We ran PET-OMat-S (machine-learned potential) on tetragonal mercury chromite (HgCr2O4) (space group I41/amd) (remark: doubtful) and found that its cell volume per atom is 12 Å3/atom. Experiment gives HgCr2O4 (Fd-3m) a volume of 11.53 Å³/atom (293 K, diffraction).